When La9Al5S21 (space group #173) is calculated with HSE06, the mean atomic volume is 23.3 Å³ per atom.

We ran r2SCAN on SrLaCuS3 (space group #62) and found that its mean atomic volume is 22.4 Å³ per atom.

We ran r2SCAN on LiPb24O48 (space group #81) (spin-restricted) and found that its mean atomic volume is 14.0 Å³ per atom.

We ran r2SCAN on CoTeO4 (space group P21/c) and found that its mean atomic volume is 11.1 Å³ per atom.

When YZn3Ga (space group #107) is calculated with r2SCAN+rVV10, the mean atomic volume is 17.6 Å³ per atom.

In the lab, Sb2Te3 (R-3m) shows a volume of 31.24 Å³/atom (diffraction). We ran HSE06+D3 on Sb2Te3 (space group #166) and found that its mean atomic volume is 30.4 Å³ per atom.

We ran HSE06 on CaYBiSe4 (space group #62) and found that its mean atomic volume is 27.6 Å³ per atom.

When Ba8Ag7PbTe8F8 (space group #119) is calculated with r2SCAN+rVV10, the mean atomic volume is 25.3 Å³ per atom.

When Sc8NiIn23 (space group P4/mmm) is calculated with r2SCAN, the mean atomic volume is 22.0 Å³ per atom.

When Be2Ge2As3P (space group #5) is calculated with r2SCAN+rVV10, the mean atomic volume is 19.0 Å³ per atom.

We ran r2SCAN+rVV10 on Ag2CuSbTe4 (space group #121) and found that its mean atomic volume is 30.7 Å³ per atom.

In experiments on PrLuSe3 (Cmcm), the volume is 25.67 Å³/atom (193 K, diffraction). When PrLuSe3 (space group Cmcm) is calculated with r2SCAN+rVV10, the mean atomic volume is 26.0 Å³ per atom.

When Lu2AuHg (space group Fm-3m) is calculated with r2SCAN, the mean atomic volume is 22.6 Å³ per atom.

We ran r2SCAN+rVV10 on spinel ZnGa2O4 (space group #227) (spin-restricted) and found that its mean atomic volume is 10.2 Å³ per atom.

When SrZnIn2Sn (space group #107) is calculated with r2SCAN+rVV10, the mean atomic volume is 26.1 Å³ per atom.

When TiWN2 (space group #62) is calculated with r2SCAN, the mean atomic volume is 10.0 Å³ per atom.